Calculated properties

[PBE+D3(BJ)] In2BSb3 (Imm2), +2.4% uniaxial strain along [001]: average volume per atom = 29 Å^3/atom
[GW (G0W0@PBE)] ordered Sn₀.₅Si₀.₅C (P6₃mc), (0001) in-plane biaxial strain of -2.4%: calculated band gap = 1.5 eV
[PBE+D3(BJ)] WSSe (Pm), (001) in-plane biaxial strain of -1.2%: average volume per atom = 18 Å^3/atom
[PBEsol] InGaO3 (C2/m): effective mass of electrons = 0.18 m₀
[PBE] Pb2SSe (P4/mmm), +2.4% biaxial strain in the (001) plane: calculated band gap = 0.5 eV; vs measured: unstrained PbS0.5Se0.5 (alloy, Fm-3m): band gap 0.33 eV (300 K)
[PBE] PdPtGeSi (Pmc2₁): average volume per atom = 16 Å^3/atom
[PET-OMAD-S (machine-learned potential)] HgSiCSe, sheet, +1.5% biaxial strain in its plane: strain-induced change in total energy = 4.922 meV per atom, mean normal membrane stress (tension positive) = 1.630 N/m
[r2SCAN] In₂CuGeO₆ (P6̄m2), (0001) in-plane biaxial strain of +2.4%: density of electronic states g(E) within roughly 0.2 eV on either side of the Fermi level = 0.068 states/eV per atom, spin polarization near the Fermi level = -53.70 %, maximum site-projected spin moment = 0.698 Bohr magnetons, strain-induced change in total energy = 8.206 meV per atom, avg. in-plane stress (+ = tension) = 4.798 GPa